Calculated properties

* intermetallic NpAu₂Sn (space group No. 225): r2SCAN volume 22 Å³/atom
* Ru: the Ru(0001) surface with 1 O and 2 H added, structure dfec28: our DFT code (PBEsol) energy from the start -1.32 eV
* Ba₂PdH₂ (barium palladium hydride) (space group No. 139): PBEsol formation energy -0.5 eV/atom
* ClGaO (space group No. 59): r²SCAN+rVV10 density 4.23 g/cm³, energy above competing phases 4 meV/atom, cohesive energy 4.19 eV/atom
* C₂FNTh₃ (space group No. 166): r2SCAN density 9.85 g/cm³, cohesive energy 7.04 eV/atom
* Mo₄TcP₅ (molybdenum technetium phosphide) (space group No. 38), (001) surface: PET-MAD transition-state energy for splitting N2 by a learned potential, which relaxed the structures 1.52 eV, adsorption energy of whole N2 by a learned potential, which relaxed the structures -0.85 eV, energy of N2's fragments side by side by a learned potential, which relaxed the structures 0.30 eV
* HfO2: the (−111) surface of monoclinic HfO2 with 1 C, 2 F and 3 H added, structure 7b0855: our DFT code (PBEsol) energy from the start -0.77 eV
* Tl3AlF6 (space group C2/m), (110) surface: r²SCAN+rVV10 surface energy 0.4 J/m2
* intermetallic YThBi₄ (space group No. 99): r²SCAN+rVV10 formation energy -0.6 eV/atom
* cation-initiated GaInAsSb on GaIn₃As₄ under +0% strain: VASP (LAK) (remark: positive if it keeps its carrier in the second material) valence band offset -0.443 eV, conduction band offset 0.0617 eV
* CdTe-based alloy (MgTe fraction: 24%, dopant: Li, doping level: 10^17/cm³, growth temp.: 1000 °C, anion share: 0.65): VASP (PBEsol) log10 of the holes per cm³ 17.57, acceptor level 0.0876 eV, log10 of the solubility per cm³ 21.43, supersaturation -1.07 eV
* Pt(111) surface under −2% strain at 110 °C: VASP (RPBE) d-band centre -2.07 eV, lowest exchange energy with the second layer 0.00 eV, M-CO stretch of atop CO 507 cm⁻¹, desorption temperature 367 K, CO coverage 0.50 ML
* NiAs-type BiPt (space group No. 194): r2SCAN volume 23 Å³/atom [measured: volume 22.13 Å³/atom (diffraction)]
* intermetallic Er₃Pt₂(01-12) (space group No. 164): r2SCAN surface energy 1.3 J/m2
* GaAl3O6 (space group Cm): r2SCAN volume 10 Å³/atom
* Nb₃NiSi₃ (niobium nickel silicide) (space group No. 12): r2SCAN magnetic moment 0.0 μB/atom
* AsPdSe (space group No. 29): r2SCAN volume 19 Å³/atom [measured: AsPdSe (P213): volume 18.87 Å³/atom (diffraction)]
* BaIr₂Ge₂ (barium iridium germanide) (space group No. 139), (001) surface, a different cut: r2SCAN surface energy 1.0 J/m2
* WSe₂ grown in a hydrogen ambient (10^−3.5 bar, 600 °C, anion share 0.3) with Nb at a doping level of 10^17.1 cm⁻³ and given a post-growth anneal at 425 °C: VASP (PBEsol with hybrid band edges) (remark: an upper limit) log10 of the compensating charge per cm³ 12
* Nb₃S₄ (niobium sulfide) (space group No. 176), (10-10) surface: PBE surface energy 0.7 J/m2
* HfSSi (space group No. 129): r²SCAN+rVV10 volume 16 Å³/atom [measured: volume 16.52 Å³/atom (diffraction)]
* dolomite-type B₂CaO₆Sn: r2SCAN electronic permittivity by r2SCAN 3.09
* Br₂ITl₃ (space group No. 123): HSE06 calculated least direct gap 2.45 eV
* Si, doped with 10^19.3 cm⁻³ Ga, grown at 950 °C: HSE (25% exact exchange in Si, 33% in Ge) acceptor level 0.0513 eV